Calculated properties

r²SCAN gives O6 Ru1 Sr2 Ti1 [#123] (under 10 GPa) (remark: doubtful) an average volume per atom of 11.6 Å3/atom.

As measured, unstrained Sb2Se3 (Pnma) has a volume of 26.92 Å³/atom (diffraction). rev-vdW-DF2 predicts that orthorhombic Sb2Se3 (under biaxial strain of -0.75% in the (100) plane) has an average volume per atom of 27.2 Å3/atom.

LDA gives GeSb2Se4 [I-4m2] an average volume per atom of 25.0 Å3/atom.

Experiment gives unstrained ZnS (8-layer polytype, P63mc) a volume of 19.71 Å³/atom (diffraction). r²SCAN predicts that 8H-ZnS (under biaxial strain of -1.2% in the (0001) plane) has an average volume per atom of 19.2 Å3/atom.